Calculated properties

MACE-MPA-0 (machine-learned potential) run on Ti6RuPd (No. 200) (remark: without LO-TO splitting) finished: ω_max(Γ) = 279 1/cm
r2SCAN run on MnRhNiAl (No. 47) (remark: without LO-TO splitting) finished: ω_max(Γ) = 350 1/cm
PET-OMat-S (machine-learned potential) run on Ti3FeO6 (No. 36) (remark: without LO-TO splitting) finished: ω_max(Γ) = 597 1/cm
PET-MAD-S 1.6 (machine-learned potential) run on Sc3In2N5 (No. 71) (remark: without LO-TO splitting) finished: ω_max(Γ) = 640 1/cm
SevenNet-l3i5 (machine-learned potential) run on Cd6Ni (No. 148) (remark: without LO-TO splitting) finished: ω_max(Γ) = 141 1/cm
PBEsol run on Zr3SiAs (No. 63) (remark: without LO-TO splitting) finished: ω_max(Γ) = 348 1/cm
r2SCAN run on CuInSe2 (No. 166) (remark: without LO-TO splitting) finished: ω_max(Γ) = 171 1/cm; vs measured: CuInSe2 (I-42d): highest zone-centre phonon = 212 cm⁻¹ (unpolarised far-infrared reflectivity)
PBEsol run on UAsTe (No. 129), (001) biaxial strain, ε = +4.5% (remark: without LO-TO splitting) finished: ω_max(Γ) = 180 1/cm
PET-OMat-S (machine-learned potential) run on SrMg2Pt (No. 63) (remark: without LO-TO splitting) finished: ω_max(Γ) = 259 1/cm
PET-OMAD-S (machine-learned potential) run on Ca2Al3Ga5 (Pm) (remark: without LO-TO splitting) finished: ω_max(Γ) = 341 1/cm
rVV10 run on C14H8S6 (No. 14), P = 4 GPa (remark: without LO-TO splitting) finished: ω_max(Γ) = 3239 1/cm
SevenNet-l3i5 (machine-learned potential) run on Hf2Rh2Zn (No. 71) (remark: without LO-TO splitting) finished: ω_max(Γ) = 245 1/cm
PET-OMat-S (machine-learned potential) run on MoCo6Ti5 (No. 65) (remark: without LO-TO splitting) finished: ω_max(Γ) = 313 1/cm
r2SCAN run on Au2GeSe3 (No. 8) (remark: without LO-TO splitting) finished: ω_max(Γ) = 276 1/cm
PBEsol run on ZrCoNiCu (No. 47) (remark: without LO-TO splitting) finished: ω_max(Γ) = 254 1/cm
PET-MAD-S 1.6 (machine-learned potential) run on In2Al5P4As3 (No. 160) (remark: without LO-TO splitting) finished: ω_max(Γ) = 449 1/cm
SevenNet-l3i5 (machine-learned potential) run on ZrPt5Cu2 (No. 139) (remark: without LO-TO splitting) finished: ω_max(Γ) = 199 1/cm
EAM (force field) run on ZrAuAl (No. 74) (remark: without LO-TO splitting) finished: ω_max(Γ) = 345 1/cm
SevenNet-0 (machine-learned potential) run on Zn2GeVP4 (No. 82) (remark: without LO-TO splitting) finished: ω_max(Γ) = 382 1/cm
EAM (force field) run on CoNiCu6 (Cmmm) (remark: without LO-TO splitting) finished: ω_max(Γ) = 265 1/cm
MACE-MPA-0 (machine-learned potential) run on In3BP4 (Amm2) (remark: without LO-TO splitting) finished: ω_max(Γ) = 495 1/cm
MACE-MPA-0 (machine-learned potential) run on Nb4MoGa (No. 124) (remark: without LO-TO splitting) finished: ω_max(Γ) = 210 1/cm
MACE-MPA-0 (machine-learned potential) run on TiNbRh2Cu (Ama2) (remark: without LO-TO splitting) finished: ω_max(Γ) = 275 1/cm
PET-OMat-S (machine-learned potential) run on Rh3Ni5 (No. 119) (remark: without LO-TO splitting) finished: ω_max(Γ) = 249 1/cm
PBEsol run on LaCuGe (No. 187), (0001) biaxial strain, ε = -0.75% (remark: without LO-TO splitting) finished: ω_max(Γ) = 232 1/cm
CHGNet 0.3.0 (machine-learned potential) run on Ba3ScCa2O9 (No. 164) (remark: without LO-TO splitting) finished: ω_max(Γ) = 645 1/cm
SG4 run on Ba2SnO4 (Fddd) (remark: without LO-TO splitting) finished: ω_max(Γ) = 638 1/cm
PBEsol run on Pb3FeNb2O9 (No. 164) (remark: without LO-TO splitting) finished: ω_max(Γ) = 762 1/cm
MACE-MPA-0 (machine-learned potential) run on Ta3Mn2Ni (Cmmm) (remark: without LO-TO splitting) finished: ω_max(Γ) = 222 1/cm
MACE-MPA-0 (machine-learned potential) run on Cu2CdGeS4 (No. 40) (remark: without LO-TO splitting) finished: ω_max(Γ) = 323 1/cm; vs measured: Cu2CdGeS4 (Pmn21): highest zone-centre phonon = 388 cm⁻¹ (powder, 295 K, micro-Raman)
r2SCAN run on Sr2MgAl7 (No. 115) (remark: without LO-TO splitting) finished: ω_max(Γ) = 367 1/cm
MACE-MPA-0 (machine-learned potential) run on LuAu2O4 (No. 88) (remark: without LO-TO splitting) finished: ω_max(Γ) = 490 1/cm